r²SCAN predicts that TaNi7 [Fm-3m] has a density of states N(E) averaged over approximately E$_F$ ± 0.2 eV of 0.858 states/eV per atom.

LDA predicts that the Co-Cu-Al compound CoCuAl$_2$ [Cmme, orthorhombic] has a density of states N(E) averaged over approximately E$_F$ ± 0.2 eV of 0.117 states/eV per atom.

optB88-vdW predicts that the Ni-Li-Sn compound Ni$_5$Li$_2$Sn [I4/mmm, tetragonal] has a density of states N(E) averaged over approximately E$_F$ ± 0.2 eV of 0.520 states/eV per atom.

GGA-PBEsol gives La$_2$Fe$_2$O$_3$S$_2$ [I4/mmm, tetragonal] a density of states N(E) averaged over approximately E$_F$ ± 0.2 eV of 0.509 states/eV per atom and a maximum local spin moment of 3.033 Bohr magnetons. Experiment gives it an ordered moment of 3.3 μB (anti-Sr2MnO2Mn2Sb2 type, tetragonal, for Fe, 1.8 K, neutron powder diffraction).

r²SCAN+SOC gives the Sc-Zr-Ag compound Sc$_4$ZrAg [P4/mmm, tetragonal] (ε$_{biax}$ = +2.4% in the (001) plane) a density of states N(E) averaged over approximately E$_F$ ± 0.2 eV of 1.398 states/eV per atom.

BLYP predicts that the Pt-Cu-Al compound Pt$_4$CuAl$_5$ [P4/mmm, tetragonal] has a density of states N(E) averaged over approximately E$_F$ ± 0.2 eV of 0.287 states/eV per atom.

HSE12s predicts that the Sc-Ag-Tl-Al compound Sc$_4$Ag$_2$TlAl [R$\bar{3}$m, rhombohedral] has a density of states N(E) averaged over approximately E$_F$ ± 0.2 eV of 0.450 states/eV per atom.

OFR2 predicts that Ti (titanium) [P6/mmm, hexagonal] (shear strain of +2.4% between the [11$\bar{2}$0] and [1$\bar{1}$00] directions) has a density of states N(E) averaged over approximately E$_F$ ± 0.2 eV of 0.899 states/eV per atom, an average Fermi velocity of 2.130 10⁵ m/s, an E(ε) − E(0) of 2.034 meV/atom and a shearing stress of 1.572 GPa.